DFT results

Task: estimate the rSCAN result for perovskite KZnF3 in Pm-3m (-1.5% uniaxial strain along [001]).
Answer: electron effective mass 0.46 m_0

Task: estimate the DFT-r2SCAN result for FeMn2F10 (iron manganese fluoride) in Pc.
Answer: total magnetic moment per atom 0.9 Bohr magnetons per atom

Task: estimate the DFT-PBEsol result for Ga2PAs in Cm (-1.5% [100] uniaxial strain).
Answer: energy difference ΔE with respect to the unstrained lattice 1.948 meV/atom and uniaxial stress σ (positive in tension) -1.825 GPa

When TaVO5 (Pnma) is measured, the volume is 16.19 Å³/atom (diffraction).
Q: What does PET-OMAD-S (machine-learned potential) give for TaVO5 (tantalum vanadium oxide) in Pmn2_1?
A: The mean atomic volume is 13 Å³ per atom.

Q: What does DFT-PBEsol give for MgCdZn2O4 (magnesium cadmium zinc oxide) in P3m1 (P3m1 configuration, 10% heteroatomic pairs)?
A: The energy relative to the P3m1 ordering with 20% unlike pairs is -5.010 meV/atom.

When unstrained Sn (α, Fd-3m) is measured, the band gap is 0.0 eV (0 K).
Task: estimate the PBE+D3(BJ) result for α-Sn ((001) in-plane biaxial strain of +0.5%).
Answer: theoretical band gap E_g 0.0 eV

Q: What does DFT-PBEsol give for SnSi2Ge3 in P3m1 (+0.5% biaxial strain in the (0001) plane)?
A: The mean atomic volume is 24 Å³ per atom.

Task: estimate the DFT-PBEsol result for GaAlP2 (gallium aluminum phosphide) in P3m1 (-3% [11-20] uniaxial strain, lateral dimensions fixed).
Answer: energy difference ΔE with respect to the unstrained lattice 9.297 meV/atom and uniaxial stress σ (positive in tension) -5.003 GPa

Task: estimate the DFT-PBE result for intermetallic Ag3Co3Sn2 in R3m.
Answer: mass density 9.651 g/cm³, mean nearest-neighbour distance 2.672 Å, cell length a 4.449 Å, lattice parameter c 22.22 Å and first-shell ⟨d⟩ at the Co site 2.872 Å

Task: estimate the SevenNet-0 (machine-learned potential) result for SnReSSe3 in P3m1 (remark: doubtful: it includes the strain energy of another functional's geometry).
Answer: formation energy -0.1 eV atom⁻¹

Task: estimate the SevenNet-l3i5 (machine-learned potential) result for CoNi2Si (cobalt nickel silicide) in Fm-3m.
Answer: formation energy -0.3 eV atom⁻¹

Task: estimate the PET-OMAD-S+D3(BJ) (machine-learned potential) result for InAlPAs in R3m ((0001) in-plane biaxial strain of -1%).
Answer: lowest optical-branch frequency at the BZ center (negative for an imaginary mode) 56.74 1/cm

Task: estimate the DFT-r2SCAN result for Ag2AlGaS4 (silver aluminum gallium sulfide) in I-4 (remark: without LO-TO splitting).
Answer: highest-frequency Γ mode without LO–TO splitting 433 1/cm

Q: What does DFT-r2SCAN give for Ag2PbO2 in C2/c (-4.5% biaxial strain in the (001) plane)?
A: The theoretical lowest direct bandgap is 1.747 eV.

Q: What does MACE-MPA-0 (machine-learned potential) give for KNaGa2Te4 (potassium sodium gallium telluride) in I422 (+2% [110] uniaxial strain) (remark: without LO-TO splitting)?
A: The highest-frequency Γ mode without LO–TO splitting is 207 1/cm.

Task: estimate the DFT (LDA) result for intermetallic Co2BeGa in Fm-3m (lattice fixed to that of Co2MnGa).
Answer: average v_F 3.567 10⁵ m/s and largest local spin magnetic moment μ_spin 0.000 μ_B

Task: estimate the PET-OMat-S (machine-learned potential) result for Ba2ZrTiO6 (barium zirconium titanium oxide) in Pmm2 (+1.6% [100] uniaxial strain).
Answer: energy difference ΔE with respect to the unstrained lattice 2.373 meV/atom and uniaxial stress σ (positive in tension) 3.302 GPa

Q: What does LAK give for Ca2InTaO6 (calcium indium tantalum oxide) in I4/m (remark: doubtful)?
A: The hole conductivity effective mass (directional harmonic mean) is 5.121 m_0.

Task: estimate the DFT-PBEsol result for Sr2AgInO4 (strontium silver indium oxide) in P4/mmm (remark: doubtful: it includes the strain energy of another functional's geometry).
Answer: formation energy -1.9 eV atom⁻¹

Q: What does DFT-PBEsol give for Mg3ZnO4 in P4/mmm?
A: The theoretical lowest direct bandgap is 3.501 eV.

Q: What does GW (G0W0@PBE) give for ScAlN2 (scandium aluminum nitride) in P3m1 (under 6 GPa pressure)?
A: The theoretical lowest direct bandgap is 4.495 eV.

Q: What does DFT-r2SCAN give for LaYSc2O6 (lanthanum yttrium scandium oxide) in Cm (+2.25% [100] uniaxial strain)?
A: The electron effective mass is 1.45 m_0.

Q: What does DFT-r2SCAN give for zinc-blende SiGe?
A: The electron effective mass is 0.27 m_0.

Task: estimate the DFT-PBEsol result for Nb5N6 (niobium nitride) in P6_3/mcm ((11-20) in-plane biaxial strain of -1%).
Answer: theoretical band gap E_g 0.0 eV